Calculated properties

Crystal, Space group, System, observed, Method, Remark, Result
PbTiO3 (lead titanium oxide), #167, -, "PbTiO3 (P4mm): formation enthalpy -1191 kJ/mol (single crystal, 298 K, Knudsen effusion mass spectrometry with DSC heat capacities)", HSE06, -, formation energy from the elements -2.39 eV/atom
S8Ta2VZr, #10, -, -, r²SCAN+D3(BJ), -, D_calc 5.272 g/cm³; average nearest-neighbour interatomic distance 2.455 Å; a 5.998 Å; b 3.437 Å; lattice parameter c 11.62 Å; β (conventional cell) 90.07 deg
Pb3Se2SnTe2, #123, -1.5% [110] uniaxial strain, -, r2SCAN, -, theoretical E_gap 0.00 eV
CuZnHgBSe4, I-4, -1% uniaxial strain along [100], -, r2SCAN, -, hole conductivity effective mass (directional harmonic mean) 0.250 m_0; strain energy 0.400 meV per atom; σ_uniaxial (tensile > 0) -0.578 GPa
high quartz (silicon dioxide), -, +1.2% [0001] uniaxial strain, -, r2SCAN, -, strain energy 0.656 meV per atom; σ_uniaxial (tensile > 0) 1.309 GPa
CoH6KZn, #149, -, -, SevenNet-0+D3(BJ) (machine-learned potential), doubtful, V/N 9.8 Å^3/atom
InBi4Se7, P-3m1, +2% biaxial strain in the (0001) plane, -, r²SCAN+rVV10, -, strain energy 4.367 meV per atom; ⟨σ∥⟩ (tension positive) 1.310 GPa
AsMoP, #29, +2% biaxial (001) strain at constant perpendicular cell length, -, r2SCAN, -, electronic density of states near the Fermi level (within about 0.4 eV) 0.248 states/eV per atom; strain energy 15.05 meV per atom; ⟨σ∥⟩ (tension positive) 7.229 GPa
Cd3S2Se4Zn3, #6, -, -, HSE06, -, theoretical Eg^dir 1.763 eV
HfO6TaZr, #107, -, -, MS-B86bl, -, electronic density of states near the Fermi level (within about 0.2 eV) 0.537 states/eV per atom
AgAlMgSe3, #8, -, -, rSCAN, -, CBM effective mass 0.18 m_0
HfSe3 (hafnium triselenide), #11, -3% biaxial (001) strain at constant perpendicular cell length, -, LDA, -, electronic density of states near the Fermi level (within about 0.2 eV) 0.153 states/eV per atom
Ba2IKO6, #225, -, -, WC, -, G_Hill 33.44 GPa; VRH Young's modulus 88.12 GPa; second-order elastic constant C11 176.3 GPa; second-order elastic constant C12 32.52 GPa; second-order elastic constant C44 18.89 GPa
post-perovskite magnesium metasilicate, -, biaxially strained by -3% in the (001) plane, unstrained MgSiO3 (Pbca): volume 10.39 Å³/atom (diffraction), SCAN, -, V/N 7.7 Å^3/atom
Au6Ba2MgTl5, #6, -, -, HISS, -, electronic density of states near the Fermi level (within about 0.4 eV) 0.355 states/eV per atom
Cu4PbS4Se2Si, #8, biaxially strained by -1.2% in the (001) plane, -, r2SCAN, -, V/N 20.0 Å^3/atom
ordered PbMg0.5Zn0.5Se2, #47, -, -, r2SCAN, -, V/N 25.1 Å^3/atom
chalcopyrite CuTe2Tl, -, -, -, PET-MAD-S 1.6 (machine-learned potential), -, V/N 31.4 Å^3/atom
C22H18B2, #14, pressurized to 8 GPa, -, HSE06+D3, doubtful, hole conductivity effective mass (directional harmonic mean) 1.915 m_0
FeMg4Nb4Ni4Ru3, #215, -, -, rev-vdW-DF2, doubtful: it includes the strain energy of another functional's geometry, formation energy from the elements -0.13 eV/atom
Al4Hf2Y, #139, biaxially strained by -1.6% in the (001) plane, -, r2SCAN, -, a 6.878 Å; lattice parameter c 5.823 Å; D_calc 6.677 g/cm³; average nearest-neighbour interatomic distance 2.767 Å; distance from yttrium to the closest atom in its first coordination shell 2.988 Å; distance from yttrium to the furthest atom in its first coordination sphere 2.988 Å
CrO8RbSe2, #147, -, -, LC-ωPBE, -, highest spin moment of any atom 2.832 μ_B
Al2LuPt2, #129, -2% [110] uniaxial strain, -, PBEsol, -, V/N 17.4 Å^3/atom
orthorhombic MgSiN2, Pna21, -0.8% uniaxial strain along [001], -, PET-OMat-S (machine-learned potential), -, V/N 10.8 Å^3/atom
AlN (aluminium nitride), #225, -1.5% [001] uniaxial strain, "AlN (F-43m): smallest direct gap 5.93 eV (film, spectroscopic ellipsometry)", MN12-L, -, theoretical Eg^dir 7.701 eV
PdCo3, P-6m2, -, -, PBEsol, -, electronic density of states near the Fermi level (within about 0.2 eV) 0.994 states/eV per atom; Fermi velocity averaged over the Fermi surface 3.006 10⁵ m/s; spin polarization near EF -66.84 %; highest spin moment of any atom 1.727 μ_B
PuRh3, #221, biaxially strained by +3.6% in the (111) plane, -, SG4, -, minimum optical phonon frequency ω_min at the Γ point (imaginary modes negative) 69.60 cm-1
C26H8Br2F14N2O4, #2, pressurized to 0.5 GPa, -, rVV10, doubtful, hole conductivity effective mass (directional harmonic mean) 4.728 m_0
Cl6HfKRb, #82, -, -, PBEsol, -, theoretical E_gap 4.14 eV
ordered Cd0.25Hg0.75S0.25Te0.75, #38, -, -, MACE-MPA-0 (machine-learned potential), without LO-TO splitting, highest phonon wavenumber at q = 0 (without LO–TO splitting) 200 cm-1
SrO4 (strontium superoxide), #10, -, -, LDA, doubtful: it includes the strain energy of another functional's geometry, formation energy from the elements -1.24 eV/atom
Al3InN6Sc2, #1, -, -, PET-OMAD-S (machine-learned potential), -, formation energy from the elements -1.26 eV/atom